Ti3TaSe6Te2 in P2/m was studied in r²SCAN+rVV10 (remark: without LO-TO splitting), where its top optical phonon equals 314 cm-1.

Within r²SCAN+rVV10, Nb1 Te4 W1 in No. 10 (remark: without LO-TO splitting) is found to have a top optical phonon of 268 cm-1.

Within GGA-PBEsol, Ba2 Hf1 O6 Zr1 in No. 225 (remark: without LO-TO splitting) is found to have a top optical phonon of 810 cm-1.

Within GFN1-xTB (tight binding), β1-Ni$_{3}$Si (+4.5% shear, axes [110] and [001]) (remark: without LO-TO splitting) is found to have a top optical phonon of 168 cm-1.

Within GGA-PBEsol, Cu1 In3 P2 S2 in No. 115 (remark: without LO-TO splitting) is found to have a top optical phonon of 335 cm-1.

Within GGA-PBEsol, As1 Sc4 Se3 in No. 65 (remark: without LO-TO splitting) is found to have a top optical phonon of 266 cm-1.

Within PET-OMAD-S (machine-learned potential), WTaPd4 in P4/mmm (remark: without LO-TO splitting) is found to have a top optical phonon of 209 cm-1.

Within r²SCAN, Cd1 Hf2 Mg2 O8 Zn1 in No. 44 (remark: without LO-TO splitting) is found to have a top optical phonon of 698 cm-1.

C11b Cr$_{2}$Al (+1.6% biaxial strain parallel to (110), zero out-of-plane strain) was studied in r²SCAN (remark: without LO-TO splitting), where its top optical phonon equals 393 cm-1.

Au1 Cu1 Pt1 Ti1 in No. 119 was studied in GGA-PBEsol (remark: without LO-TO splitting), where its top optical phonon equals 237 cm-1.

O3 Ti1 Zn1 in No. 62 (same cell size and shape as ZnZrO$_{3}$) was studied in r²SCAN (remark: without LO-TO splitting), where its top optical phonon equals 689 cm-1.

Within PET-OMat-S (machine-learned potential), Ti3Pt in Pm-3n (+3% shear strain between [001] and [110]) (remark: without LO-TO splitting) is found to have a top optical phonon of 328 cm-1.

N in P-1 (at 2 GPa) was studied in DFT-LDA (remark: doubtful: the differences between the cells may be largely numerical noise or rounding; without LO-TO splitting), where its top optical phonon equals 2460 cm-1. Measurements on N2 (Pa-3) at ambient pressure find a highest zone-centre phonon of 2328 cm⁻¹ (Raman).

Within GGA-PBEsol, Ba1 La4 O10 Sr1 Zn2 in No. 97 (remark: without LO-TO splitting) is found to have a top optical phonon of 628 cm-1.

Co1 Ni1 O2 in No. 166 was studied in GGA-PBEsol (remark: without LO-TO splitting), where its top optical phonon equals 724 cm-1.

Within r²SCAN, Au4 Hf1 Mn1 in No. 12 (remark: without LO-TO splitting) is found to have a top optical phonon of 184 cm-1.